First-principles data

1. MgZn3Se4 (Cm): PBEsol+D3(BJ) theoretical E<sub>g</sub> (direct) 1.353 eV
2. trigonal BaOsGeO<sub>6</sub> (P312), +3.6% shear strain between [1-100] and [11-20]: HSE06 theoretical E<sub>g</sub> (direct) 1.566 eV, ΔE vs. the undeformed cell 3.759 meV per atom, shear stress σ<sub>s</sub> 2.187 GPa
3. HgTe (F-43m), -3% biaxial strain in the (110) plane, other dimensions held: B1WC (remark: doubtful: the k-mesh, or the interpolation on it, may be too coarse) theoretical E<sub>g</sub> (direct) 0.346 eV [expt.: unstrained HgTe (F-43m): band gap 0.0 eV (300 K)]
4. triclinic CaZrSiGeO<sub>7</sub> (P1), -0.8% biaxial strain in the (001) plane: r²SCAN theoretical E<sub>g</sub> (direct) 5.280 eV
5. CsHg2InTe4 (I222): GGA-PBEsol theoretical E<sub>g</sub> (direct) 1.248 eV
6. monoclinic Ba<sub>4</sub>Al<sub>2</sub>Ge<sub>2</sub>AsP (Pm): r²SCANh theoretical E<sub>g</sub> (direct) 1.040 eV, median of the optical transition energies 2.893 eV
7. monoclinic Ca<sub>3</sub>MgMo<sub>4</sub>O<sub>16</sub> (calcium magnesium molybdenum oxide) (C2), +3% shear strain between [001] and [010]: GGA-PBEsol theoretical E<sub>g</sub> (direct) 2.854 eV
8. CdZn3O4 (R-3m), +2% biaxial strain in the (0001) plane, other dimensions held: GGA-PBEsol (remark: doubtful: the gap is so narrow that the bands may be crossed or inverted) theoretical E<sub>g</sub> (direct) 0.169 eV [expt.: CdZn3O4 (alloy, P63mc): band gap 2.46 eV (film, near-band-edge luminescence)]
9. rhombohedral Be<sub>4</sub>CdSe<sub>2</sub>Te<sub>3</sub> (R3m): SG4 theoretical E<sub>g</sub> (direct) 1.798 eV
10. orthorhombic Ba<sub>3</sub>SSe<sub>2</sub> (Immm), +3% shear strain between [001] and [100]: rev-vdW-DF2 theoretical E<sub>g</sub> (direct) 2.114 eV
11. rhombohedral NaYIn<sub>2</sub>Cl<sub>6</sub> (sodium yttrium indium chloride) (R3): HSE06 theoretical E<sub>g</sub> (direct) 4.711 eV
12. triclinic SnC<sub>2</sub>N<sub>2</sub>Se<sub>2</sub> (P-1), at 3 GPa: HSE06 theoretical E<sub>g</sub> (direct) 2.788 eV
13. orthorhombic InAlSe<sub>3</sub> (indium aluminum selenide) (Cmc2<sub>1</sub>), +3% biaxial strain in the (010) plane: HSE06+D3 theoretical E<sub>g</sub> (direct) 1.790 eV, ΔE vs. the undeformed cell 15.38 meV per atom, mean in-plane stress (negative in compression) 3.139 GPa
14. Rb2LiBiF6 (Fm-3m): DD-RSH-CAM theoretical E<sub>g</sub> (direct) 9.536 eV
15. scheelite-type ScVO4 (I41/a), +1% biaxial strain in the (001) plane: r²SCAN theoretical E<sub>g</sub> (direct) 2.712 eV [expt.: unstrained ScVO4 (I41/amd): optical gap 3.49 eV (77 K, lowest band of the luminescence excitation spectrum)]
16. orthorhombic S (Pnnm), at 4.5 GPa: HSE06+D3(BJ) theoretical E<sub>g</sub> (direct) 2.874 eV
17. trigonal CaB<sub>2</sub>F<sub>8</sub> (P-3m1): DD-r²SCANH theoretical E<sub>g</sub> (direct) 14.63 eV
18. tetragonal AgLi<sub>2</sub>PSe<sub>4</sub> (I-42m): SCAN0 theoretical E<sub>g</sub> (direct) 3.744 eV
19. rhombohedral MgHg<sub>2</sub>Cd<sub>2</sub>Te<sub>5</sub> (magnesium mercury cadmium telluride) (R3m), on the lattice of MgHg2Zn2Te5: HSE06 theoretical E<sub>g</sub> (direct) 1.106 eV
20. monoclinic La<sub>3</sub>AsS<sub>3</sub> (P2<sub>1</sub>/m), -0.8% uniaxial strain along [001]: SCAN0 theoretical E<sub>g</sub> (direct) 1.681 eV
21. In2Al2P3Sb (Cm), on the lattice of Ga2Al2P3Sb: GGA-PBEsol theoretical E<sub>g</sub> (direct) 0.491 eV
22. monoclinic ordered Mg<sub>0.125</sub>Zn<sub>0.875</sub>O (Cm), +1.6% biaxial strain in the (100) plane, other dimensions held: HSE06@PBE theoretical E<sub>g</sub> (direct) 2.750 eV
23. monoclinic Cd<sub>3</sub>Zn<sub>3</sub>SSe<sub>5</sub> (Cm): HSE06 theoretical E<sub>g</sub> (direct) 1.960 eV
24. triclinic C<sub>4</sub>H<sub>6</sub>N<sub>4</sub>O<sub>3</sub>Se<sub>2</sub> (P-1), at 3 GPa: rVV10 theoretical E<sub>g</sub> (direct) 2.673 eV